Calculated properties

rSCAN run on AsClLi6O5 [F-43m, No. 216], +1.5% (001) biaxial strain finished: volume = 11.7 Å³/atom
DFT (LDA) run on zinc-blende CHf finished: volume = 15.3 Å³/atom
DFT-PBEsol run on LiInTe2 [R3m], +1% biaxial strain in the (0001) plane finished: volume = 32.2 Å³/atom
DFT-r2SCAN run on GeN8Si4Zr [I-4, No. 82], -0.8% (001) biaxial strain finished: volume = 10.7 Å³/atom
GFN1-xTB (tight binding) run on yttrium gallium nitride (YGa3N4) [Pm, No. 6] (remark: doubtful: it relaxed to a cell whose proportions differ from the given one's by over 8%) finished: volume = 12.1 Å³/atom
MACE-MPA-0 (machine-learned potential) run on Al3As5Ga3N [Pmm2, No. 25], +0.8% (001) biaxial strain finished: volume = 21.5 Å³/atom
RPBE run on Ti-Mo compound TiMo7 [C2/m, No. 12] finished: volume = 16.0 Å³/atom
DFT-PBEsol run on titanium nickel arsenide (TiNi4As2) [P42/mnm, No. 136] finished: volume = 12.5 Å³/atom
DFT-r2SCAN run on Ge5Si11 [Pm, No. 6], -1% (010) biaxial strain finished: volume = 20.5 Å³/atom
DFT-PBEsol run on manganese telluride (MnTe) [Fm-3m, No. 225], spin polarization neglected finished: volume = 17.7 Å³/atom; vs observed: MnTe (P63/mmc): volume 26.62 Å³/atom (diffraction)
DFT-PBEsol run on niobium phosphide (NbP) [I41md, No. 109] finished: volume = 15.6 Å³/atom
SevenNet-l3i5+D3(BJ) (machine-learned potential) run on magnesium mercury iodide (MgHgI4) [P-4m2, No. 115] finished: volume = 39.7 Å³/atom